Simulation summary

Ru3Rh (space group Pm-3m, no. 221) by PBEsol (remark: without LO-TO splitting) → ω_max(Γ) 181 cm^-1
SrC2-II (space group C2/c), -3% uniaxial strain along [001], other dimensions held by PBE (remark: without LO-TO splitting) → ω_max(Γ) 1874 cm^-1; vs observed: unstrained SrC2 (I4/mmm): highest zone-centre phonon = 1850 cm⁻¹ (powder)
GeSi3 (space group P3m1), -1.2% biaxial strain in the (0001) plane by PBEsol (remark: without LO-TO splitting) → ω_max(Γ) 504 cm^-1; vs observed: Si0.75Ge0.25 (diamond-type random alloy, Fd-3m): highest zone-centre phonon = 502 cm⁻¹ (film, 300 K, Raman scattering)
alpha-germanium telluride (space group R3m, no. 160), +1.5% biaxial (0001) strain at constant perpendicular cell length by PBEsol (remark: without LO-TO splitting) → ω_max(Γ) 122 cm^-1; vs observed: unstrained GeTe (rhombohedral, R3m): highest zone-centre phonon = 140 cm⁻¹ (A1 mode, Raman)
Al2PAs (space group R3m, no. 160) by PBEsol (remark: without LO-TO splitting) → ω_max(Γ) 416 cm^-1
BiVSe4 (space group Cmcm) by PET-OMat-S (machine-learned potential) (remark: without LO-TO splitting) → ω_max(Γ) 374 cm^-1
rhombohedral BTO (space group R3m, no. 160), (0001) plane strained biaxially by +4.5% by PBEsol (remark: without LO-TO splitting) → ω_max(Γ) 522 cm^-1; vs observed: unstrained BaTiO3 (R3m): highest zone-centre phonon = 522 cm⁻¹ (single crystal, Raman scattering)
Sc2AlN3 (space group I-4m2) by vdW-DF-cx (remark: without LO-TO splitting) → ω_max(Γ) 699 cm^-1
β-TaNO by LDA (remark: without LO-TO splitting) → ω_max(Γ) 844 cm^-1; vs observed: highest zone-centre phonon = 835 cm⁻¹ (powder, Raman at ambient conditions)
calcite-type magnesium carbonate, under uniaxial strain of +2.4% in the [11-20] direction by PBE (remark: without LO-TO splitting) → ω_max(Γ) 1412 cm^-1; vs observed: unstrained MgCO3 (R-3c): highest zone-centre phonon = 1446 cm⁻¹ (single crystal, Raman)
hcp hafnium, (10-10) plane strained biaxially by +0.75% by PBE (remark: without LO-TO splitting) → ω_max(Γ) 99 cm^-1
InGa5P6 (space group P3m1) by PET-OMAD-S (machine-learned potential) (remark: without LO-TO splitting) → ω_max(Γ) 374 cm^-1
Au2BrI (space group R3m, no. 160) by PBEsol (remark: without LO-TO splitting) → ω_max(Γ) 150 cm^-1
Sc2In3Al3N8 (space group Cmm2, no. 35) by PBE (remark: without LO-TO splitting) → ω_max(Γ) 675 cm^-1
PdAuPb4Sb4 (space group C222) by MACE-MPA-0 (machine-learned potential) (remark: without LO-TO splitting) → ω_max(Γ) 108 cm^-1
Pt2TiSi (space group Pmc21) by PET-OMAD-S (machine-learned potential) (remark: without LO-TO splitting) → ω_max(Γ) 350 cm^-1
rutile titanium dioxide, (001) plane strained biaxially by +1.5% by Buckingham (force field) (remark: without LO-TO splitting) → ω_max(Γ) 827 cm^-1; vs observed: unstrained TiO2 (rutile, P42/mnm): highest zone-centre phonon = 826 cm⁻¹ (single crystal, B2g mode)
Ta5VC6 (space group P-3m1, no. 164) by PET-MAD-S 1.6 (machine-learned potential) (remark: without LO-TO splitting) → ω_max(Γ) 656 cm^-1
rutile germania (space group P42/mnm, no. 136) by PBE+D3(BJ)-ATM (remark: without LO-TO splitting) → ω_max(Γ) 805 cm^-1; vs observed: highest zone-centre phonon = 873 cm⁻¹ (rutile-type, 300 K, micro-Raman spectroscopy)
rock-salt silver chloride, (001) plane strained biaxially by +1% by PBE (remark: without LO-TO splitting) → ω_max(Γ) 110 cm^-1; vs observed: unstrained AgCl (Fm-3m): highest zone-centre phonon = 119 cm⁻¹ (25 K, far-infrared reflection)
Zn3Mn (space group Pm-3m) by PBEsol (remark: not the ground state; without LO-TO splitting) → ω_max(Γ) 247 cm^-1
PtPdNi2 (space group I-4m2, no. 119) by EAM (force field) (remark: without LO-TO splitting) → ω_max(Γ) 243 cm^-1
trigonal selenium (space group P3221, no. 154) by r2SCAN+rVV10 (remark: without LO-TO splitting) → ω_max(Γ) 230 cm^-1; vs observed: highest zone-centre phonon = 238 cm⁻¹ (trigonal, A1 mode, Raman)
Y2TaAsO8 (space group Cm) by MACE-MPA-0 (machine-learned potential) (remark: without LO-TO splitting) → ω_max(Γ) 796 cm^-1